DFT results

Crystal, Symmetry, System, Method, Remark, Result, observed
NiTa₄B, P4/mcc, "(1 1 0) facet, non-spin-polarized", r²SCAN, -, surface energy per unit area 3.25 J m⁻², -
ordered Hg₀.₅Zn₀.₅Te, I4̄2d, -, r²SCAN+rVV10, -, formation energy per atom -0.34 eV/atom, -
CuIn2Ga2Sb2PTe2, I-4m2, -, r²SCAN+rVV10, -, compression modulus 56 GPa, -
RuNaOBr₄, C2/m, -, r²SCAN+rVV10, -, formation energy per atom -0.85 eV/atom, -
NbZr₃C₄, R3̄m, (011̄8) facet, r²SCAN+rVV10, -, workfunction 3.75 eV, -
Ga2ZrO5, Cmcm, -, r²SCAN, -, theoretical density 5.34 g/cm^3; formation energy with respect to competing phases 98 meV per atom; E_coh 5.81 eV/atom, -
Al₄SiC₄, Pnma, -, HSE06, -, calculated direct band gap 2.07 eV, "Al4SiC4 (hexagonal wurtzite-type Al4SiC4, P63mc): smallest direct gap = 3.2 eV (phase modulated spectroscopic ellipsometry)"
Zr7In3N2, Cmmm, neutral In vacancy, r²SCAN, -, total magnetic moment difference (cell with one vacancy minus perfect cell) 2.01 μ_B, -
Cd₄Ag₇NaSi₄S₁₆, P1, -, r²SCANh, -, calculated band-gap energy 2.27 eV, -
Ga₃Ba₄Si, Pmm2, -, r²SCAN, -, compression modulus 25 GPa, -
Cd₂Au₄Ca, I4/mmm, (1 1 0) facet, the study of adsorption in HSE06 (starting from r²SCAN's structures), -, ΔE_ads(OH) at the HSE06 level 0.00 eV; HSE06-calculated oxygen adsorption energy ΔE_O 1.47 eV; HSE06 adsorption energy of O relative to that of OH 1.47 eV, -
SnBeAg₂Te₄, I4̄2m, -, r²SCANh, -, calculated direct band gap 0.39 eV; theoretical density 5.87 g/cm^3; formation energy with respect to competing phases 29 meV per atom, -
AlW₂, P3̄m1, -, r²SCAN, -, formation energy per atom -0.03 eV/atom, -
ZnTi₃N, Cmcm, helium interstitial defect, r²SCAN, -, E_bind (single He interstitial) -2.68 eV; ΔV_rel(He_i) 4.8 Å^3; change in total magnetization of the cell upon insertion of one He atom 0.00 μ_B, -
CdIO₃F, P2₁2₁2₁, (1 1 0) facet, "band alignment (HSE06, as a correction to r²SCAN)", -, "electron barrier height Φe from cubic SiC calculated with HSE06 1.67 eV; HSE06 hole injection barrier from cubic SiC 1.53 eV; HSE06 barrier height min(Φe, Φh) from SiC (cubic) for the most stable surface orientation 1.53 eV", -
ScLiBr₄, P2/m, -, r²SCAN+rVV10, -, volume per atom 26.6 A^3/atom, -
BaSrZnWO6, F-43m, -, r²SCAN, -, formation energy per atom -2.69 eV/atom, -
Ba7CaNb4V4O24, P1, -, HSE06, -, formation energy per atom -2.99 eV/atom, -
In₆Ni₄Ho, I4̄2m, "(0 0 1) facet, slab: large", r²SCAN, -, r²SCAN adsorption energy of F -1.945 eV, -
YHf2In4, I4/mmm, -, r²SCAN+rVV10, -, formation energy per atom -0.27 eV/atom, -
Al₂Ti₅C₂N, R3̄m, (0001) facet, r²SCAN, -, surface energy per unit area 2.25 J m⁻², -
TiCu₃Se₄, P4̄3m, -, r²SCAN, −0.45 eV on another face, r²SCAN adsorption energy of H -0.159 eV, -
Bi₂Mg₂Ca, P3̄m1, -, HSE06, -, calculated direct band gap 1.06 eV; calculated fundamental gap including spin–orbit effects 0.45 eV, -
MgP2, Pna21, -, r²SCAN+rVV10, -, volume per atom 22.9 A^3/atom, -